Volume: calculated and measured

### Li2AgPb (F-43m)
| source | value | notes |
|---|---|---|
| WC | 18.47 Å³/atom | calculated |
| DFT (LDA) | 17.41 Å³/atom | calculated |
| DFT (r2SCAN) | 18.71 Å³/atom | calculated |
| DFT-PBE | 19.13 Å³/atom | calculated |
| PBEsol+D3(BJ) | 17.07 Å³/atom | calculated |
| measured | 18.61 Å³/atom | diffraction |

### NaMo2O2(PO4)(P2O7) (P21/c)
| source | value | notes |
|---|---|---|
| r²SCAN+U | 13.13 Å³/atom | calculated |
| measured | 12.98 Å³/atom | diffraction |

### Na3Fe5O9 (C2/c)
| source | value | notes |
|---|---|---|
| hybrid DFT (HSE06) | 12.63 Å³/atom | calculated |
| r²SCAN+U | 12.63 Å³/atom | calculated |
| r²SCAN+U+rVV10 | 12.49 Å³/atom | calculated |
| r²SCAN+rVV10 | 12.32 Å³/atom | calculated |
| measured | 12.59 Å³/atom | diffraction |

### Pb2B2S5 (P41212)
| source | value | notes |
|---|---|---|
| DFT (r2SCAN) | 20.48 Å³/atom | calculated |
| measured | 19.92 Å³/atom | diffraction |

### ZnMn3O7·3H2O (R-3)
| source | value | notes |
|---|---|---|
| r²SCAN+U+rVV10 | 8.34 Å³/atom | calculated |
| measured | 8.52 Å³/atom | diffraction |

### Cs2CrCl5·4H2O (C2/c)
| source | value | notes |
|---|---|---|
| r²SCAN+U | 18.18 Å³/atom | calculated |
| measured | 18.03 Å³/atom | diffraction |

### CsCl-type ErMg
| source | value | notes |
|---|---|---|
| DFT-PBE | 26.67 Å³/atom | calculated |
| PET-OMat-S (machine-learned potential) | 26.51 Å³/atom | calculated |
| MACE-MPA-0 (machine-learned potential) | 26.66 Å³/atom | calculated |
| DFT-PBEsol | 27.28 Å³/atom | calculated |
| DFT (r2SCAN) | 26.57 Å³/atom | calculated |
| measured | 26.54 Å³/atom | diffraction |
| measured | 26.49 Å³/atom | diffraction |

### C4H6N4O8 (P-1)
| source | value | notes |
|---|---|---|
| r²SCAN+rVV10 | 9.67 Å³/atom | calculated |
| measured | 10.52 Å³/atom | 297 K, diffraction |